First-principles data

Ge2BiGaTe5 in P3m1, no. 156
functional: rev-vdW-DF2
density ρ: 6.762 g/cc
mean NN distance: 2.946 Å
cell parameter a: 4.229 Å
unit-cell parameter c: 16.84 Å
average of the 6 shortest interatomic distances from the Bi site: 3.163 Å

K2NiF4-type Sr2HfO4
functional: DFT-PBEsol
density ρ: 6.612 g/cc
mean NN distance: 2.149 Å
cell parameter a: 4.070 Å
unit-cell parameter c: 12.67 Å
average of the 6 shortest interatomic distances from the Hf site: 2.051 Å

ordered Rb0.5Cs0.5MgF3 in P4/mmm, no. 123
functional: DFT-PBEsol
density ρ: 4.538 g/cc
mean NN distance: 2.215 Å
cell parameter a: 4.115 Å
unit-cell parameter c: 8.233 Å
average of the 12 shortest interatomic distances from the Cs site: 2.943 Å

TaWO4 (tantalum tungsten oxide) in Cmmm, no. 65
functional: DFT-PBE
density ρ: 10.17 g/cc
mean NN distance: 2.009 Å
cell parameter a: 7.064 Å
unit-cell edge length b: 7.111 Å
unit-cell parameter c: 2.788 Å
average of the 6 shortest interatomic distances from the W site: 2.042 Å

L12 FePd3 in Pm-3m
functional: DFT-PBEsol
density ρ: 11.13 g/cc
mean NN distance: 2.705 Å
cell parameter a: 3.825 Å
average of the 12 shortest interatomic distances from the Fe site: 2.705 Å
measured: a = 3.849 Å

NbSiCSn in P3m1, no. 156
functional: DFT-PBE
density ρ: 5.886 g/cc
mean NN distance: 2.103 Å
cell parameter a: 3.283 Å
unit-cell parameter c: 7.608 Å
average of the 4 shortest interatomic distances from the Nb site: 2.730 Å

Pb3Ge5 (lead germanide) in C222, no. 21
functional: DFT-r2SCAN
density ρ: 8.503 g/cc
mean NN distance: 2.752 Å
cell parameter a: 3.164 Å
unit-cell edge length b: 7.075 Å
unit-cell parameter c: 17.18 Å
average of the 6 shortest interatomic distances from the Ge site: 2.837 Å

ordered Cd0.5Zn0.5Se0.5Te0.25S0.25 in P3, no. 143
functional: DFT-PBEsol
density ρ: 5.478 g/cc
mean NN distance: 2.473 Å
cell parameter a: 7.179 Å
unit-cell parameter c: 13.72 Å